Computed values

* Sc5PSe4 (space group I4/m), (100) surface, 8.5 Å film: PET-OMAD-S (machine-learned potential) surface energy 1.0 J/m2
* tetragonal V5Se4 (vanadium selenide) (space group I4/m, No. 87), rhodium at the vanadium position (12-fold site), 1 in 15: HSE06 (remark: doubtful: the cell isn't fully relaxed) density of states within about 0.4 eV of the Fermi level 0.285 states/eV per atom
* cubic Sc-Zr-Zn compound ScZrZn2 (space group Fm-3m, No. 225), (110) surface, 4.7 Å film: r2SCAN+SOC (remark: doubtful) density of states within about 0.2 eV of the Fermi level 1.286 states/eV per atom
* monoclinic RbScCr2O8 (rubidium scandium chromium oxide) (space group C2/m, No. 12), fluorine at the oxygen position (site 1 of 3), 1 in 24: PBEsol substitution energy -0.3 eV
* orthorhombic Ir-In compound IrIn3 (space group Cmcm, No. 63), (001) surface, 8.7 Å film: r2SCAN+D3(BJ)-ATM density of states within about 0.2 eV of the Fermi level 0.452 states/eV per atom
* V8Mo3 (space group C2/m), (110) surface, 7.9 Å film: rMS-RPBEl work function 3.9 eV
* ilmenite-type SnZnO3: HSE06@PBE theoretical band gap 3.3 eV [measured: band gap = 3.7 eV (powder, optical absorption)]
* hexagonal Ru2B3 (ruthenium boride) (space group P63/mmc, No. 194), gallium at the ruthenium position, 3.57% Ga: PBEsol density of states within about 0.4 eV of the Fermi level 0.239 states/eV per atom
* La5RuTe4 (lanthanum ruthenium telluride), (001)-cut slab, about 10 Å thick (on the ordered crystal's own axes), with Fe for the outermost Ru: PBEsol mean distance to the nearest neighbour 2.911 Å, height between the outermost atoms 6.575 Å, distance from a replaced site to the nearest atom of the rest of the film 2.621 Å
* orthorhombic BaGa4O7 (barium gallium oxide) (space group Pmn21, No. 31), germanium at the gallium position (site 2 of 2), 1 in 16: PET-OMat-S (machine-learned potential) substitution energy 0.9 eV
* orthorhombic ordered Sn0.25Si0.25Ge0.5 (space group Pmc21, No. 26), neutral silicon-on-germanium antisite (site 2 of 2), 32-atom cell: optPBE-vdW theoretical gap between filled and empty levels 0.092 eV
* RuAl2 (space group Fddd), Ca substituting for Ru, 1 in 8: LDA (remark: doubtful) net spin moment of the cell 0.000 μB
* trigonal La-Sc-Ni-Sn compound LaScNi2Sn2 (space group P-3m1, No. 164), (10-10) surface, 3.8 Å film: HSE06 theoretical band gap 0.0 eV
* V2RhC (space group P63/mmc), (11-20) surface, 4.2 Å film: HSE06 density of states within about 0.2 eV of the Fermi level 0.501 states/eV per atom
* trigonal Nb2TaCN2 (space group P3m1, No. 156): optB88-vdW density of states within about 0.4 eV of the Fermi level 0.321 states/eV per atom
* orthorhombic Pb3TeO4I2 (space group Amm2, No. 38), (010) surface, 11.4 Å film: r2SCAN ionization potential 6.6 eV
* rhombohedral Sr-Pd-Al compound SrPd2Al (space group R-3m, No. 166), (10-10) surface, 10.0 Å film: PBEsol surface energy 1.3 J/m2
* monoclinic ordered ZnS0.5Se0.5 (space group Pm, No. 6), neutral missing zinc atom (site 2 of 6), 24-atom cell, from the pure elements: r2SCAN formation energy 4.1 eV
* hexagonal Cu3Si (copper silicide) (space group P63/mmc, No. 194): SevenNet-0 (machine-learned potential) volume 12 Å³/atom
* monoclinic Pt-Pd compound Pt3Pd7 (space group C2/m, No. 12), (100) surface, 20.6 Å film: HSE06 theoretical band gap 0.0 eV
* AlBiS2 (space group P-1): PBEsol volume 22 Å³/atom
* trigonal Ta-Mo-Zn compound Ta3MoZn8 (space group P3m1, No. 156), neutral missing zinc atom (site 4 of 4), 36-atom cell, from the pure elements: r2SCAN+SOC (remark: doubtful: it includes the strain energy of another functional's geometry) formation energy 1.9 eV
* LiRhS2 (space group P-3m1): rev-vdW-DF2 bulk modulus 75 GPa
* orthorhombic Ca-In compound Ca2In3 (space group Fdd2, No. 43): MACE-MPA-0 (machine-learned potential) volume 29 Å³/atom